{"formula": "YScIn2N4", "sg": "Pm", "case": "+1.5% biaxial strain in the (001) plane", "xc": "GGA-PBEsol", "calculated minimum vertical band gap [eV]": 1.168}
{"formula": "MoV₃Ti₄N₄", "sg": "Pmm2", "case": "+1.5% equibiaxial strain in (010)", "xc": "GGA-PBEsol", "a-axis lattice constant [Å]": 3.986, "lattice constant b [Å]": 4.160, "c [Å]": 8.648, "mass density [g/cm³]": 5.747, "mean nearest-neighbour (NN) spacing [Å]": 1.990, "minimum distance from N to its nearest neighbors [Å]": 1.947}
{"formula": "NaHF₂ (sodium bifluoride)", "sg": "R3̄m", "xc": "HSE06@PBE", "calculated minimum vertical band gap [eV]": 9.147}
{"formula": "TiSnPb₂O₆", "sg": "P4mm", "xc": "GGA-PBE", "mass density [g/cm³]": 7.635, "mean nearest-neighbour (NN) spacing [Å]": 2.059, "a-axis lattice constant [Å]": 3.876, "c [Å]": 9.802, "average nearest-neighbor distance at the 5-coordinate Sn site [Å]": 2.053}
{"formula": "MoTiN₂", "sg": "Cc", "case": "+1.5% equibiaxial strain in (100)", "xc": "r²SCAN", "V/N [A^3/atom]": 10.1}
{"formula": "M'-type lutetium tantalate", "xc": "GGA-PBEsol", "a-axis lattice constant [Å]": 5.057, "lattice constant b [Å]": 5.386, "c [Å]": 5.230, "mass density [g/cm³]": 9.851, "mean nearest-neighbour (NN) spacing [Å]": 1.971, "angle between the a and c axes of the conventional cell [degrees]": 96.40, "observed": "a = 5.237, b = 5.424, c = 5.058 Å (M'-type fergusonite, P2/a, ceramic, P2/a setting, powder XRD, on the paper's own axes); LuTaO4 (phase not stated): density = 9.75 g/cm³"}
{"formula": "FeGa₂S₄ (iron thiogallate)", "case": "sheet", "xc": "GGA-PBE", "remark": "not the ground state", "work function φ [eV]": 4.12}
{"formula": "FeB-type titanium monosilicide", "case": "uniaxial strain ε = +1.5% along [001]", "xc": "WC", "density of states N(E) averaged over approximately E_F ± 0.2 eV [states/eV per atom]": 0.330}
{"formula": "SnHfSeS₃", "case": "sheet", "xc": "r²SCAN", "electron affinity [eV]": 6.24}
{"formula": "Sn₂LaKO₆", "sg": "P4/mmm", "xc": "CHGNet 0.3.0 (machine-learned potential)", "polycrystalline shear modulus in the Voigt-Reuss-Hill approximation [GPa]": 63.62, "polycrystalline Young's modulus (Hill) [GPa]": 166.2, "elastic constant C11 [GPa]": 249.1, "elastic constant C12 [GPa]": 83.75, "elastic constant C13 [GPa]": 92.48, "elastic constant C33 [GPa]": 248.5}
{"formula": "AlKTe₂", "sg": "I4/mcm", "case": "+1% equibiaxial strain in (001)", "xc": "GGA-PBEsol", "remark": "without LO-TO splitting", "highest-frequency Γ mode without LO–TO splitting [cm-1]": 336}
{"formula": "Al₄NiPt₂Ir", "sg": "Pmm2", "xc": "GGA-PBE", "density of states N(E) averaged over approximately E_F ± 0.2 eV [states/eV per atom]": 0.334}
{"formula": "IrMnBa₃O₆", "sg": "R3̄c", "xc": "r²SCAN", "max. atomic spin moment m_s [Bohr magnetons]": 4.320}
{"formula": "GeSi₂O₆", "sg": "C222", "xc": "MACE-MPA-0+D3(BJ) (machine-learned potential)", "V/N [A^3/atom]": 14.6}
{"formula": "GeBi₂Te₄", "case": "sheet, uniaxial strain of -0.8% in the sheet plane, transverse to the shortest primitive vector", "xc": "GGA-PBE", "electron affinity [eV]": 4.19}
{"formula": "MoNb₃Ta₂C₆", "sg": "P3m1", "case": "-2% equibiaxial strain in (112̄0)", "xc": "r²SCAN", "density of states N(E) averaged over approximately E_F ± 0.4 eV [states/eV per atom]": 0.345}
{"formula": "WTiSi₄", "sg": "F222", "case": "-1.6% equibiaxial strain in (001)", "xc": "PET-OMAD-S (machine-learned potential)", "V/N [A^3/atom]": 13.2}
{"formula": "Co₂As (dicobalt arsenide)", "sg": "P4/nmm", "xc": "WC", "total magnetic moment per atom [Bohr magnetons per atom]": 0.25}
{"formula": "Al₃NPAs", "sg": "P3m1", "xc": "SevenNet-l3i5 (machine-learned potential)", "formation energy per atom [eV/atom]": -0.55}
{"formula": "MnTe (manganese telluride)", "sg": "Fm3̄m", "xc": "DFT-LDA", "remark": "not the ground state", "elastic Debye temperature θ_D [K]": 274.9, "observed": "MnTe (P63/mmc): Debye temperature = 166 K (calorimetric, from heat capacity at 80 to 100 K)"}
{"formula": "NiScO₃", "sg": "P4mm", "xc": "GGA-PBEsol", "formation energy per atom [eV/atom]": -1.92}
{"formula": "ZrTiCN", "sg": "P4/mmm", "case": "uniaxial strain ε = +3% along [100]", "xc": "r²SCAN", "V/N [A^3/atom]": 11.6}
{"formula": "TiZrN₂", "sg": "R3̄m", "xc": "GGA-PBE", "density of states N(E) averaged over approximately E_F ± 0.2 eV [states/eV per atom]": 0.390, "Fermi velocity averaged over the Fermi surface [10⁵ m/s]": 6.769}
{"formula": "Ga₂BN₃", "sg": "R3", "xc": "PET-MAD-S 1.6 (machine-learned potential)", "bulk modulus K [GPa]": 238}
{"formula": "Bi₂O₃ (bismuth oxide)", "sg": "P4₂/mcm", "xc": "MACE-MPA-0 (machine-learned potential)", "formation energy per atom [eV/atom]": -1.26, "observed": "Bi2O3 (P21/c): formation enthalpy = -573.9 kJ/mol"}
{"formula": "LiHNb₂O₆", "sg": "R3", "xc": "GGA-PBE", "calculated E_gap [eV]": 3.05}
{"formula": "Ge3SiO8", "sg": "P2/m", "case": "+1% biaxial strain in the (100) plane", "xc": "GW (G0W0@PBE)", "calculated minimum vertical band gap [eV]": 4.402}
{"formula": "MgCdSSe", "sg": "P3m1", "case": "at p = 4 GPa", "xc": "GGA-PBEsol", "harmonic average of the effective mass of holes over crystal directions [m_e]": 0.371}
{"formula": "MoTi", "sg": "Pm3̄m", "xc": "GGA-PBEsol", "V/N [A^3/atom]": 15.3}
{"formula": "Zn₄CdMgO₆", "sg": "P3m1", "case": "uniaxial strain ε = +0.5% along [11̄00]", "xc": "MACE-MPA-0 (machine-learned potential)", "strain energy per atom [meV per atom]": 0.102, "axial stress under uniaxial loading (tensile positive) [GPa]": 0.497}
{"formula": "Ruddlesden-Popper Sr2ZrO4", "sg": "I4/mmm", "case": "at 8 GPa", "xc": "GGA-PBEsol", "remark": "doubtful", "average electron effective mass [m_e]": 0.49}
{"formula": "rutile-type silica", "case": "at p = 4 GPa", "xc": "non-SCC DFTB (tight binding)", "enthalpy difference with respect to the P41212 structure [meV per atom]": 48.72}